With DFT (r2SCAN), we obtain for NaIrS2 in No. 164 an atomic volume of 17.9 Å³/atom.

With DFT (r2SCAN), we obtain for Co12Pt3In in No. 229 an atomic volume of 12.4 Å³/atom.

With DFT (r2SCAN), we obtain for Zn2P2Se6 in No. 148 an atomic volume of 24.0 Å³/atom.

Calculations on MnNi6CuH2 in No. 225 with DFT (r2SCAN) yield an atomic volume of 9.2 Å³/atom.

Experimentally, YC2 (I4/mmm) has a volume of 13.95 Å³/atom (diffraction). Calculations on YC2 in No. 136 with DFT (PBE) yield an atomic volume of 15.4 Å³/atom.

Calculations on CsCuSe3 in P-1 with DFT (r2SCAN) yield an atomic volume of 30.2 Å³/atom.

With DFT (r2SCAN), we obtain for LuAgAs2 in No. 129 an atomic volume of 19.7 Å³/atom.

Calculations on HfTaTe4 in P2/m with r2SCAN+rVV10 yield an atomic volume of 28.8 Å³/atom.